DFT results

triclinic Y2Ga2SnGe2O12 (space group P-1), non-spin-polarized by r2SCAN+U+rVV10 -> volume 13.1 Å³/atom
tetragonal TmCoIn5 (space group P4/mmm) by r2SCAN -> volume 21.6 Å³/atom
ordered inverse spinel Zn2TiO4 by r2SCAN -> volume 10.8 Å³/atom [observed: volume = 10.81 Å³/atom (diffraction)]
tetragonal Th4Ge3Se (space group I4/mmm) by r2SCAN -> volume 27.9 Å³/atom
tetragonal FeCoAl2 (space group P4/mmm) by r2SCAN -> volume 11.7 Å³/atom
murdochite-type Ni6MnO8 (space group Fm-3m) by r2SCAN+U -> volume 9.7 Å³/atom [observed: volume = 9.60 Å³/atom (diffraction)]
KMgPO4·6H2O (space group P21) by r2SCAN+rVV10 -> volume 9.1 Å³/atom [observed: KMgPH12O10 (Pmn21): volume = 9.47 Å³/atom (diffraction)]
hexagonal CsMgCl3 (space group P6_3/mmc) by r2SCAN+U -> volume 28.6 Å³/atom
orthorhombic La2AgAuCd (space group Cmmm) by r2SCAN -> volume 27.0 Å³/atom
Zn2Sn2SbAs3 (space group C2) by r2SCAN+rVV10 -> volume 26.4 Å³/atom
triclinic Tl2GeS3 (space group P-1) by r2SCAN+rVV10 -> volume 26.4 Å³/atom
Mg2In2Te5 (space group P-3m1) by r2SCAN+rVV10 -> volume 32.3 Å³/atom
rhombohedral Ba3Y4O9 (space group R-3m) by r2SCAN+rVV10 -> volume 17.0 Å³/atom
LiBaH3 (space group Pm-3m) by r2SCAN -> volume 12.8 Å³/atom
MnP-type IrSi by r2SCAN -> volume 14.1 Å³/atom [observed: volume = 13.99 Å³/atom (diffraction)]
monoclinic Na2CoGaO4 (space group Pc) by HSE06 -> volume 13.4 Å³/atom
Al2VS4 (space group P-3m1) by r2SCAN+rVV10 -> volume 19.9 Å³/atom
monoclinic Ba2SrY2Cu2PtO10 (space group C2/m) by r2SCAN+U -> volume 14.0 Å³/atom
tetragonal gamma-LiAlO2 by r2SCAN -> volume 10.4 Å³/atom [observed: volume = 10.43 Å³/atom (345 K, diffraction)]
hexagonal AcPd2B (space group P6_222) by r2SCAN -> volume 18.9 Å³/atom
Sr3TeO4Br2 (space group Amm2) by r2SCAN -> volume 21.4 Å³/atom
LiCrS2 (space group P-3m1) by r2SCAN -> volume 15.8 Å³/atom [observed: volume = 15.57 Å³/atom (diffraction)]
orthorhombic Ni5SiO4(BO3)2 (space group Pnma) by r2SCAN+U -> volume 9.0 Å³/atom
triclinic C15H14ON2 (space group P-1) by r2SCAN+D4 -> volume 9.0 Å³/atom
triclinic As2Cl4 (space group P-1) by rev-vdW-DF2 -> volume 28.5 Å³/atom
KCu2TaSe4 (space group Ama2) by r2SCANh -> volume 26.3 Å³/atom [observed: volume = 25.52 Å³/atom (diffraction)]
hexagonal CaNi3Al2 (space group P6/mmm) by r2SCAN+rVV10 -> volume 14.7 Å³/atom
ScCoSi (space group Pnma) by LDA -> volume 13.7 Å³/atom
TiV2 (space group P6/mmm) by r2SCAN -> volume 14.7 Å³/atom
Ca3MgFe2(CO3)6 (space group P-3) by r2SCAN -> volume 10.8 Å³/atom
Gd2AgTl (space group Fm-3m) by r2SCAN -> volume 26.2 Å³/atom
triclinic Ba2Te3 (space group P-1) by r2SCAN+rVV10 -> volume 41.7 Å³/atom